ordered Hg0.25Zn0.75Se (P-4m2, No. 115) / PET-OMat-S (machine-learned potential) / incompressibility 52 GPa
orthorhombic perovskite KNbO3, under +3% shear between [001] and [100] / GGA-PBEsol / strain energy Es 2.908 meV per atom / shearing stress 2.508 GPa
Mg3TeSe2 (Immm, No. 71), (010)-plane biaxial strain: +2% / LDA / calculated smallest direct gap 0.646 eV
PbZn4SSe4 (R3m) / HSE / density of states N(E) averaged over approximately EF ± 0.2 eV 0.045 states/eV per atom
RbCuSe (P63/mmc, No. 194) / GGA-PBEsol / wavenumber of the lowest-lying optical phonon at the Brillouin zone centre (negative if imaginary) 47.77 cm^-1 / onset energy of strong light absorption (abs. coeff. 10/μm) 2.337 eV / reflectance (589 nm) 22.09 % / refractive index at 589 nm 2.721 / extinction coefficient k at 589 nm 0.353 / refractive index at 193 nm 1.874
ThZrTiO6 (Cm, No. 8), +0.8% axial strain in the [100] direction / r²SCAN (remark: doubtful) / directionally averaged hole effective mass (harmonic mean) 1.569 mₑ
ordered Sc0.25Al0.75N (P-43m, No. 215) / r²SCAN / average volume per atom 11.4 Å^3/atom
Ca2AuO2Cl (R-3m, No. 166), (0001)-plane biaxial strain: -2% / r²SCAN / strain energy Es 6.313 meV per atom / half-trace of the in-plane stress tensor (compression negative) -2.732 GPa
A15 V3Pd, +1.5% axial strain in the [111] direction / GGA-PBEsol / average volume per atom 13.5 Å^3/atom [experiment: unstrained V3Pd (Pm-3n): volume 14.07 Å³/atom (diffraction)]
PF3 (P63, No. 173) / LDA / electron effective mass m* 2.15 mₑ
In4BAs3Sb2 (R3m), +1% biaxial strain in the (11-20) plane / BEEF-vdW / strain energy Es 1.558 meV per atom / half-trace of the in-plane stress tensor (compression negative) 0.886 GPa
VCoGe (F-43m, No. 216) / r²SCAN / average volume per atom 13.6 Å^3/atom
IrRhCoCu (P3m1, No. 156), parallel spins / BEEF-vdW / density of states N(E) averaged over approximately EF ± 0.4 eV 1.000 states/eV per atom / spin polarisation of the electronic states near the Fermi level -6.90 % / highest spin magnetic moment among all atomic sites 1.937 μB
Sr4Zr4O11 (Amm2, No. 38) / revTPSS (remark: doubtful: it includes the strain energy of another functional's geometry) / ΔEf -3.16 eV/atom
TiAg (R-3m, No. 166) / r2SCAN-L / average volume per atom 17.2 Å^3/atom [experiment: TiAg (P4/mmm): volume 17.17 Å³/atom (diffraction)]
In4NP2As (P3m1, No. 156) / r²SCAN / average volume per atom 23.7 Å^3/atom
DyAuPd4 (F-43m, No. 216) / r²SCAN / total magnetic moment per atom 0.83 μB per atom
ZrNbO4 (I-4m2) / LDA / density of states N(E) averaged over approximately EF ± 0.2 eV 0.786 states/eV per atom
AuNi2IO6 (R3) / vdW-DF2 / density of states N(E) averaged over approximately EF ± 0.2 eV 0.643 states/eV per atom / spin polarisation of the electronic states near the Fermi level -38.68 %
Rb2ZrI3Br3 (R-3m), at 1 GPa / HSE / calculated smallest direct gap 2.779 eV
C20H17ClN2O4 (P1, No. 1), pressure: 8 GPa / MACE-MPA-0+D3(BJ) (machine-learned potential) / average volume per atom 7.9 Å^3/atom [experiment: C20H17ClN2O4 (P1) at ambient pressure: volume 10.29 Å³/atom (296 K, diffraction)]
rock-salt TaC, -3.6% (111) biaxial strain, out-of-plane dimension fixed / HSE / calculated bandgap 0.00 eV
Mo2O2ICl7 (P1), at 2 GPa / rev-vdW-DF2 / average volume per atom 21.8 Å^3/atom
AgLaPt2Al2 (P-3m1, No. 164) / SCAN+rVV10 / density of states N(E) averaged over approximately EF ± 0.2 eV 0.482 states/eV per atom
BaCu2O2 (I41/amd), +3% uniaxial strain along [001], other dimensions held / SevenNet-l3i5 (machine-learned potential) / strain energy Es 6.410 meV per atom / axial stress under uniaxial loading (tensile positive) 3.816 GPa
Nb10PdPt (C2/m, No. 12) / r²SCAN / density ρ 9.778 g/cc / average distance from each atom to its closest neighbor 2.791 angstrom / cell parameter a 9.256 angstrom / lattice constant b 6.677 angstrom / c-axis length 7.146 angstrom / β (conventional cell) 108.9 deg
SnTiSe4 (P-42c, No. 112), pressure: 1.5 GPa / HSE (remark: doubtful) / calculated bandgap 0.33 eV
ordered Ta0.5Nb0.5S2 (P2/m, No. 10) / rev-vdW-DF2 / ΔEf -1.18 eV/atom
TiMn2Al (P4/mmm, No. 123) / WC / ΔEf -0.32 eV/atom
Mg2PtO4 (Cmmm, No. 65) / GGA-PBEsol / average volume per atom 11.1 Å^3/atom
SrMgPF (P4/nmm, No. 129) / r2SCAN+rVV10 / incompressibility 59 GPa
MnNi5Ga4 (P4/mmm, No. 123) / GGA-PBEsol / total magnetic moment per atom 0.41 μB per atom